When ZrHf3O8 (Cm) is calculated with PBEsol, the mass per unit volume is 7.527 g/cm^3, the mean nearest-neighbour distance is 2.050 Å, the lattice parameter a is 11.24 Å, the b lattice parameter is 3.979 Å, the lattice constant c is 7.959 Å and the conventional unit cell angle β is 110.7 deg.
We ran rSCAN on α-Si3N4 and found that its computed band gap is 5.27 eV. In experiments on it, the optical gap is 5.6 eV (powder, diffuse reflectance edge).